First-principles data

Compound & Space group & Case & Method & Remark & Result & measured \\
\hline
Os1 V4 W1 & Cmmm & - & DFT-PBEsol & - & bulk modulus 261 GPa & - \\
Au1 S2 Sc1 & R3m & - & PET-MAD-S 1.6 (machine-learned potential) & - & average volume per atom 20.7 Å³ per atom & - \\
Ca1 O2 & C2/c & +3% strain applied along the [010] axis & DFT-PBEsol & - & frequency of the lowest Γ-point optical mode (negative values denote imaginary frequencies) 167.3 1/cm; mean electronic dielectric constant ε∞ 3.476; long-wavelength index of refraction (isotropic average) 1.864 & unstrained Ca1 O2 (tetragonal, I4/mmm): refractive index = 1.895 (at 589 nm) \\
Cd5 Mg2 Se7 & R3m & - & HISS & - & theoretical energy gap 2.23 eV & - \\
B1 CdSe & - & under an applied pressure of 1 GPa & DFT-HSE06 & doubtful & theoretical energy gap 0.38 eV & CdSe (hexagonal, P63mc) at ambient pressure: band gap = 1.7 eV \\
Cd2 Hg1 Mg1 Se1 Te3 & Cm & - & PET-OMat-S (machine-learned potential) & without LO-TO splitting & maximum zone-center phonon frequency (no LO-TO splitting) 255 1/cm & - \\
Ca3Cd2Cu2As4 & P-3m1 & - & DFT-HSE06 & - & conduction-band effective mass 0.09 mₑ & - \\
C1 In1 N1 Si1 & P3m1 & - & DFT-r2SCAN & - & hole effective mass (harmonic mean over directions) 0.537 mₑ & - \\
Cd1 Mg3 S2 Te2 & Pm & ε_biax = +0.75% in the (001) plane & HISS & - & theoretical minimum vertical band gap 2.245 eV & - \\
As1 Ga1 Hg1 S1 & R3m & - & PET-MAD-S 1.6 (machine-learned potential) & - & frequency of the lowest Γ-point optical mode (negative values denote imaginary frequencies) 33.77 1/cm; directionally averaged lattice thermal conductivity κL at 300 K 3.284 W/(m K); κph(300 K) perpendicular to the c axis 3.729 W/(m K); κL along the c axis at 300 K 2.395 W/(m K); average lattice thermal conductivity of the isotopically pure crystal at 300 K 3.309 W/(m K) & - \\
TiNiAs & P63/mmc & - & DFT-PBEsol & - & formation energy -0.69 eV atom⁻¹ & - \\
Li1 O1 & P42/mnm & ε_biax = -2% in the (001) plane & DFT-PBEsol & without LO-TO splitting & maximum zone-center phonon frequency (no LO-TO splitting) 881 1/cm & unstrained Li1 O1 (P63/mmc): highest zone-centre phonon = 790 cm⁻¹ (powder, Raman) \\
Se4 Te2 Zr3 & P-3m1 & fixed Sn3Se4Te2 cell & rev-vdW-DF2 & doubtful: it relaxed to a cell whose proportions differ from the given one's by over 8%; without LO-TO splitting & maximum zone-center phonon frequency (no LO-TO splitting) 216 1/cm & - \\
Al1 Au1 Se4 Si1 & I-4 & - & DFT-HSE06 & - & theoretical energy gap 2.23 eV & - \\
Hg3 Mg1 S2 Te2 & R3m & - & DFT-HSE06 & doubtful: it includes the strain energy of another functional's geometry & formation energy -0.53 eV atom⁻¹ & - \\
ZrMo2VSi4 & Pmm2 & - & DFT-PBEsol & without LO-TO splitting & maximum zone-center phonon frequency (no LO-TO splitting) 425 1/cm & - \\